Calculated properties

Q: What does HSE06 hybrid DFT give for CrFeH (Pmma) (+1.5% equibiaxial strain in (100), other strain components zero)?
A: The computed band gap is 0.00 eV.

Q: What does HSE06 hybrid DFT give for RhNiPt2Al4 (Imm2) (keeping the RhNiCu2Al4 lattice)?
A: The computed band gap is 0.00 eV.

Task: estimate the r²SCAN+rVV10 result for CaCrCoC2 (I-4m2).
Answer: computed band gap 0.00 eV

Task: estimate the GW (G0W0 from PBEsol) result for C14H14Br2N2OZn (P-1).
Answer: computed band gap 3.82 eV

Task: estimate the evGW0@r²SCAN result for Cd3Zn3TeS3Se2 (Cm).
Answer: computed band gap 1.89 eV

Task: estimate the HSE06 hybrid DFT result for ordered Cd0.6Hg0.4S (Imm2) (-0.75% isotropic strain within the (001) plane).
Answer: computed band gap 1.29 eV

Task: estimate the HSE06 hybrid DFT result for Fe2Au5Si (Pbam) (keeping the Fe2Rh5Si lattice).
Answer: computed band gap 0.00 eV

Q: What does DFT (PBEsol) give for cubic BaNbO3 (2 GPa)?
A: The computed band gap is 0.00 eV.

Task: estimate the DSH result for RbKCu4Cl4I2 (Pm).
Answer: computed band gap 5.20 eV

Q: What does rev-vdW-DF2 give for silver tetrachloroaurate (AgAuCl4) (C2/m) (keeping the AgAuBr4 lattice)?
A: The computed band gap is 0.66 eV.

Q: What does DFT (PBEsol) give for strontium peroxide (SrO2) (Pnma) (+0.5% isotropic strain within the (010) plane)?
A: The computed band gap is 2.53 eV.

Q: What does HSE06 hybrid DFT give for PbHgSeTe (P4mm) (keeping the PbSnSeTe lattice)?
A: The computed band gap is 0.00 eV.

Task: estimate the DD-r²SCANH result for LiAgAlGaS4 (I-4).
Answer: computed band gap 4.21 eV

Task: estimate the DFT-LDA result for Ru2AgCu5 (P3m1) (under uniaxial strain of +3% in the [0001] direction).
Answer: computed band gap 0.00 eV

Task: estimate the M08-SO result for C8H4N2S2 (P21/c) (1.5 GPa).
Answer: computed band gap 6.16 eV

Task: estimate the HSE06 hybrid DFT result for Pb3CdTe4 (R-3m) (+2.4% isotropic strain within the (0001) plane).
Answer: computed band gap 0.96 eV

Q: What does vdW-DF3-opt1 give for SrPdBr6 (R-3) (under uniaxial strain of +2% in the [1-100] direction)?
A: The computed band gap is 0.82 eV.

Q: What does HSE06 hybrid DFT give for ZrNi6Zn (P-6m2)?
A: The computed band gap is 0.00 eV.

Task: estimate the SCAN result for SrCaO4 (C2/m).
Answer: computed band gap 2.83 eV

Q: What does HSE06 hybrid DFT give for Mg2MoO5 (Cmcm) (15 GPa)?
A: The computed band gap is 3.00 eV.

Q: What does HSE06 hybrid DFT give for hexagonal yttrium oxide (P-3m1)?
A: The computed band gap is 5.75 eV.
Measurements on Y2O3 (bixbyite, Ia-3) find a band gap of 5.5 eV.

Task: estimate the DFT (PBEsol) result for AlInBi4Se8 (P2/m) (under uniaxial strain of +2% in the [100] direction) (remark: doubtful: it relaxed to a cell whose proportions differ from the given one's by over 8%).
Answer: computed band gap 0.00 eV

Q: What does r2SCAN meta-GGA give for CaZn3In (I4mm)?
A: The computed band gap is 0.00 eV.

Q: What does HSE06 hybrid DFT give for In4Al2NAs5 (P3m1) (4.5 GPa)?
A: The computed band gap is 0.00 eV.

Task: estimate the TASK result for Mo2CoGe (F-43m) (keeping the Fe2CoGe lattice).
Answer: computed band gap 0.00 eV

Q: What does HSE06 hybrid DFT give for Cu3Au-type TaIr3?
A: The computed band gap is 0.00 eV.

Q: What does HSE06+D3(BJ) give for Ti3S4Te2 (C2/m)?
A: The computed band gap is 0.00 eV.

Q: What does HSE06@PBE give for ordered WS0.75Se1.25 (Pm) (-1.6% isotropic strain within the (001) plane)?
A: The computed band gap is 1.42 eV.

Q: What does HSE06 hybrid DFT give for SrCaFeN2 (C2/m)?
A: The computed band gap is 2.11 eV.

Q: What does SCAN+rVV10 give for CdSnO2 (Pmm2) (8 GPa)?
A: The computed band gap is 0.35 eV.

Task: estimate the HSE06+D3(BJ) result for sodium hydrogen selenide (NaHSe) (P4mm).
Answer: computed band gap 2.84 eV

Task: estimate the rev-vdW-DF2 result for Mg2ZrTiIr2Zn2 (P-4m2).
Answer: computed band gap 0.00 eV